Calculated properties

We ran DFT (LDA) on Na9Ga4 (Cmcm, #63) and found that its calculated band-gap energy is 0.00 eV. Experimentally, In0.5Ga0.25Al0.25P (alloy, F-43m) has a band gap of 2.25 eV (disordered alloy, at direct-indirect crossover composition). We ran PBE+D3(BJ) on ordered In0.5Ga0.25Al0.25P (Cm, #8) and found that its calculated band-gap energy is 1.28 eV. In experiments on LaAlO3 (R-3c), the band gap is 5.6 eV (single crystal, optical measurement). When rhombohedral LaAlO3 (R-3c) is calculated with GW (G₀W₀@PBE), the calculated minimum direct energy gap is 5.893 eV. When ordered Ge0.125Si0.875C (P3m1, #156) (+2% uniaxial strain along [0001]) is calculated with DFT (PBEsol), the cell volume per atom is 10.7 Å^3/atom. When NaLiAl2Se4 (C2221) is calculated with HSE06@PBE, the calculated minimum direct energy gap is 3.542 eV. We ran PET-MAD-S 1.6 (machine-learned potential) on Hg4STe3 (P-4m2) and found that its bulk modulus B is 42 GPa. When InGaNAs (R3m) (+2% uniaxial strain along [0001]) is calculated with DFT (PBEsol), the D(E) averaged from about 0.2 eV below to about 0.2 eV above EF is 0.125 states/eV per atom. Experiment gives WSSe (Janus 2H-type monolayer, P3m1) a highest zone-centre phonon of 423 cm⁻¹ (monolayer, 10 K, Raman). When WSSe (R3m) is calculated with PBE+D3(BJ) (remark: without LO-TO splitting), the highest phonon wavenumber at q = 0 (without LO–TO splitting) is 417 cm-1. We ran PET-OMAD-S (machine-learned potential) on SnMoS4 (P-6m2, #187) (remark: doubtful: it includes the strain energy of another functional's geometry) and found that its formation energy per atom is -0.46 eV per atom. We ran DFT (PBE) on YNbN2S (P-6m2, #187) (-0.5% uniaxial strain along [0001]) and found that its strain energy per atom is 0.234 meV/atom and its tension-positive uniaxial stress is -0.878 GPa. When RbCuAlN2 (P-4m2, #115) is calculated with MACE-MPA-0 (machine-learned potential) (remark: without LO-TO splitting), the highest phonon wavenumber at q = 0 (without LO–TO splitting) is 506 cm-1. We ran DFT (PBE) on ordered In0.5Ga0.5Sb (P3m1, #156) (remark: doubtful) and found that its elastic constant C44 is 18.30 GPa, its Poisson's ratio (Hill) is 0.261, its Vickers hardness (empirical model) is 3.387 GPa, its longitudinal sound velocity vl (polycrystalline) is 3.603 km/s, its aggregate shear-wave velocity VS is 2.049 km/s and its θD from elastic constants is 210.8 K. When fluorite-type nickel disilicide (+5.4% shear strain between [001] and [110]) is calculated with DFT (r2SCAN), the calculated band-gap energy is 0.00 eV. In experiments on In0.25Ga0.75As (alloy, F-43m), the band gap is 1.18 eV (film, strained on GaAs, optical measurement). When ordered In0.25Ga0.75As (Cm, #8) is calculated with DFT (r2SCAN), the calculated band-gap energy is 0.48 eV. When NbWS3Se (P3m1) (+3% biaxial strain in the (0001) plane, other dimensions held) is calculated with rev-vdW-DF2, the D(E) averaged from about 0.2 eV below to about 0.2 eV above EF is 0.494 states/eV per atom, the strain energy per atom is 24.84 meV/atom and the mean biaxial stress (tension positive) is 6.691 GPa. When HfSnSe4 (P2/m, #10) is calculated with DFT (LDA), the formation energy per atom is -0.78 eV per atom. When NiCdGe8 (C222) is calculated with revPBE, the D(E) averaged from about 0.2 eV below to about 0.2 eV above EF is 0.443 states/eV per atom. We ran PET-OMat-S (machine-learned potential) on CeLaSb2Te2 (P4mm, #99) (-1% uniaxial strain along [100]) and found that its cell volume per atom is 30.5 Å^3/atom. When Y3Sc3FeSb2 (Amm2) (+2% uniaxial strain along [010]) is calculated with DFT (r2SCAN), the cell volume per atom is 24.7 Å^3/atom. When AgAsF4 (Cmmm, #65) is calculated with PET-MAD-S 1.6 (machine-learned potential), the formation energy per atom is -1.69 eV per atom. When SnGeSi (Imm2, #44) is calculated with PET-OMat-S (machine-learned potential), the formation energy per atom is 0.10 eV per atom. When Ba2SrHf3O9 (Cmmm, #65) is calculated with DFT (r2SCAN) (remark: doubtful: it includes the strain energy of another functional's geometry), the formation energy per atom is -3.62 eV per atom. When TiIrBr6 (C2, #5) is calculated with PBE+rVV10L, the largest local spin magnetic moment μ_spin is 0.830 μB. We ran DFT (PBE) on PtFeCoNi (Pmm2, #25) and found that its D(E) averaged from about 0.2 eV below to about 0.2 eV above EF is 0.992 states/eV per atom, its mean Fermi velocity ⟨vF⟩ is 2.816 10⁵ m/s, its electron spin polarization in an energy window around EF is -60.69 % and its largest local spin magnetic moment μ_spin is 2.751 μB.